Calculated properties

| Formula | Space group | measured | Method | Result |
|---|---|---|---|---|
| NaZnBi | P4/nmm, tetragonal | - | r2SCAN | calculated band gap 0.00 eV |
| Tl₂TeI₆ | P2₁/c, monoclinic | volume = 40.12 Å³/atom (diffraction) | r2SCAN+rVV10 | volume 40.1 Å³ per atom |
| La₂Ti₂O₅Se₂ | I4/mmm, tetragonal | - | HSE06 | net magnetic moment 0.00 μB per atom |
| KNiRhF₆ | F-43m, cubic | - | r2SCAN+U | formation energy -2.25 eV per atom |
| Th₂C₂Br | C2/m, monoclinic | - | r2SCAN+rVV10 | formation energy -0.91 eV per atom |
| CuIrS₂ | Pnma, orthorhombic | - | r2SCAN | density 8.25 g/cm³; energy above competing phases 108 meV/atom; cohesive energy 4.56 eV/atom |
| ThOsO₄F₄ | F-43m, cubic | - | HSE06 | calculated least direct gap 3.79 eV |
| Mg₂HgF₆ | P-31m, trigonal | - | PBEsol | formation energy -2.79 eV per atom |
| La2CuAuSe4 | Pma2 | - | r2SCAN+rVV10 | volume 24.1 Å³ per atom |
| Cs₂NaGaF₆ | C2/m, monoclinic | - | r2SCAN | volume 21.1 Å³ per atom |
| Ho₄Ni₃Bi₄ | P-43m, cubic | - | PBE | density 10.40 g/cm³; energy above competing phases 20 meV/atom; states at Fermi level 0.121 per eV per atom |
| Sc₃Ir₅B₂ | P4/mbm, tetragonal | - | r2SCAN | formation energy -0.96 eV per atom |
| LiAg₂PS₄ | I-42m, tetragonal | - | r2SCAN+rVV10 | net magnetic moment 0.00 μB per atom |
| VMoF6 | Fm-3m | - | r2SCAN+U | swelling on filling with K 10.6 %; mean voltage on filling with K 2.72 V; mean binding energy of K in the voids 2.72 eV per atom; energy above rivals once filled with K 31 meV per atom; size of the change of volume for each K atom added 13.4 Å³ |
| spinel magnesium scandium selenide | Fd-3m, cubic | - | r2SCAN | net magnetic moment 0.00 μB per atom |
| Cs2AgCuF8 | Immm | - | HSE06 | calculated least direct gap 3.82 eV |